Calculated properties

At the DFT (PBEsol) level, a film with its surfaces parallel to the (111) planes of H2Lu (~14 Å thick) shows a work function of 3.13 eV.

At the DFT (PBEsol) level, a neutral S vacancy in ordered CdS0.5Se0.5 (space group P3m1) (36-atom host supercell, chemical potentials taken from the elemental phases) shows a defect formation energy of 2.78 eV.

According to DFT (PBE), GeIrNb (space group Pnma) has an energy of formation of -0.53 eV/atom.

At the PBE0 level, ordered InSb0.5As0.5 (space group P-4m2) shows a calculated widest gap near the Fermi level of 0.957 eV and a calculated gap between filled and empty levels of 0.957 eV. As measured, InSb0.5As0.5 (alloy, zinc blende, F-43m) has a band gap of 0.11 eV (film, 5 K, magneto-infrared transmission).

At the DFT-LDA level, the O2Zr(100) surface (space group C2/m) (slab thickness = 12.6 Å) shows an ionization energy of 7.31 eV.

According to revPBE, Li3Sb (space group Immm) has a calculated band gap of 0.74 eV. In the lab, Li3Sb (α, Na3As type, P63/mmc) shows a band gap of 1.0 eV (thermal gap, approximate).

At the revPBE level, the (110) surface of CoPt2Cu (space group Pmmm) (4.3 Å film) shows a density of states within about 0.2 eV of the Fermi level of 1.062 states/eV per atom and a largest spin moment on one atom of 2.094 μB.

According to hybrid DFT (HSE06), the β-N4Si3(0001) surface (space group P63/m) (slab thickness = 5.9 Å) has a calculated band gap of 3.51 eV. In experiments on bulk N4Si3 (cubic spinel, Fd-3m), the band gap is 4.8 eV (powder, soft X-ray absorption and emission spectroscopy).

At the DFT-LDA level, Ga2S4Zn (space group R-3m) shows a mean electron mass of 0.17 m_e.

At the PW91 level, the ordered Ga0.4Al0.6Sb(100) surface (space group C2) (slab thickness = 19.4 Å) (remark: doubtful: it includes the strain energy of another functional's geometry) shows a surface energy of 0.81 J/m2.

According to LAK, Cd12S9TeSe2 (space group P31m) (remark: doubtful: it includes the strain energy of another functional's geometry) has an energy of formation of -0.87 eV/atom.

According to PET-MAD-S 1.6 (machine-learned potential), the ordered Cd0.5Zn0.5Se(11-20) surface (space group P3m1) (slab thickness = 10.3 Å) has a surface energy of 0.31 J/m2.

According to DFT (r2SCAN), a C atom occupying a N lattice site in ordered Hf0.5Zr0.5N (space group P-6m2) (5.56% C substitution) has a density of states within about 0.4 eV of the Fermi level of 0.243 states/eV per atom.

At the SevenNet-0 (machine-learned potential) level, a Cl atom occupying a S lattice site in Hf2SSeTe2 (space group P3m1) (1 in every 4 substituted) (remark: doubtful: it includes the strain energy of another functional's geometry) shows a substitution energy of -0.14 eV.

At the DFT-LDA level, the NiAs-type CrSb(10-10) surface (slab thickness = 10.3 Å) shows a density of states within about 0.2 eV of the Fermi level of 0.500 states/eV per atom, a spin polarisation near the Fermi level of 42.36 % and a largest spin moment on one atom of 3.398 μB.

At the SevenNet-l3i5 (machine-learned potential) level, NbSSe (space group R3m) (remark: doubtful: it includes the strain energy of another functional's geometry) shows an energy of formation of -0.90 eV/atom.

At the DFT (PBEsol) level, a P atom occupying an O lattice site (site 1 of 4) in AlO4Ta (space group C2/m) (1 in every 24 substituted) shows a lattice constant a of 12.18 Å, a lattice constant b of 3.959 Å, a lattice constant c of 6.404 Å, a mean distance from the doped site to its 3 nearest neighbours of 2.342 Å and a change in volume per atom of 4.209 %.

At the PBE+D3(BJ) level, a neutral H vacancy (site 3 of 3) in LiCH3S3 (space group Pna21) (64-atom host supercell, chemical potentials taken from the elemental phases) shows a defect formation energy of 1.71 eV.

According to DFT (PBEsol), a Sb atom occupying a Ti lattice site in a sheet of Se2Ti (in-plane strain εxx = εyy = +3%, 8.33% Sb) has a height between the outermost atoms of 3.078 Å, a mean distance from the doped site to its 6 nearest neighbours of 2.731 Å and a change in area per atom of 0.000 %.

According to PBE+D3(BJ), a sheet of 6R-TaSe2 (space group R3m) (1 layer) has a cleavage energy of 0.70 J/m2.

According to DFT-LDA, the zincblende GaSb(110) surface (space group F-43m) (slab thickness = 8.6 Å) has an electron affinity of 4.14 eV. Experimentally, the (110) surface of GaSb (F-43m) has an electron affinity of 4.06 eV (single crystal, (110) face, photoelectric threshold minus gap).

According to DFT (PBEsol), the GeSiW(110) surface (space group I4mm) (slab thickness = 4.6 Å) has a work function of 4.56 eV.

At the DFT (r2SCAN) level, AuCuNi4Sn2 (space group R-3m) shows a lattice constant a of 4.250 Å and a lattice constant c of 21.03 Å.

According to LAK, neutral O at an interstitial site in HgIn (space group R-3m) (periodic cell with 32 atoms) has a density of states within about 0.4 eV of the Fermi level of 0.379 states/eV per atom.